compound; space group; case; method; remark; volume per atom [A^3/atom]; experiment
ZnSiN2; I-42d; -0.5% biaxial strain in the (001) plane; DFT-PBEsol; -; 10.2; -
Zr3GeO8; #121; -; DFT (r2SCAN); -; 11.0; volume = 10.91 Å³/atom (diffraction)
AgCuTlInTe4; #82; -; hybrid DFT (HSE06); -; 32.7; -
Sr3AsFBr2; #123; -; DFT (r2SCAN); -; 32.5; -
Rb4BiAsSb4; Fmm2; -; DFT-PBEsol; doubtful: it relaxed to a cell whose proportions differ from the given one's by over 8%; 39.5; -
Hg3STe2; #36; -; DFT-PBEsol; -; 31.1; -
PdNO2Br6; #65; at a pressure of 1.5 GPa; HSE06+D3(BJ); -; 23.6; -
Ga2AsP; Cmmm; -; DFT (LDA); -; 22.3; -
intermetallic In5Ni; #123; -; DFT-PBEsol; -; 22.0; -
Ga2SbSe; #123; -; hybrid DFT (HSE06); -; 22.1; -
In2Al2PAs3; #115; -; DFT-PBEsol; -; 24.8; -
CaInO2I; #12; -; hybrid DFT (HSE06); -; 20.8; -
BrF5; Cmc21; at 1.5 GPa; rVV10; -; 13.8; -
Sn2PtS4Se2; #156; -; r²SCAN+rVV10; -; 22.6; -
In2PAs; C2/m; -; DFT-PBEsol; -; 27.0; -
SnPAsO6; #149; -; DFT-PBEsol; -; 11.7; -
AlSc4InN6; P3m1; -; DFT (r2SCAN); -; 11.1; -
BeAl2Te3Se; #1; uniaxial strain ε = -3% along [100]; DFT-PBEsol; -; 26.3; -
InGa2BAs4; #8; -; HSEsol+SOC; -; 21.1; -
GaGeO3; #162; -; SevenNet-0 (machine-learned potential); -; 13.1; -
lithium copper telluride LiCuTe; #216; -; DFT (r2SCAN); -; 20.0; -
alpha-tin monoxide; #129; uniaxial strain ε = -3% along [110]; HSE06+D3(BJ); -; 16.2; unstrained SnO (P4/nmm): volume = 17.48 Å³/atom (diffraction)
AlBP2; #160; at a pressure of 2 GPa; mBEEF; -; 15.6; -
PbZnSeTe; #9; -; DFT (r2SCAN); doubtful: this method may have relaxed the cell to another structure than the given one; 30.2; -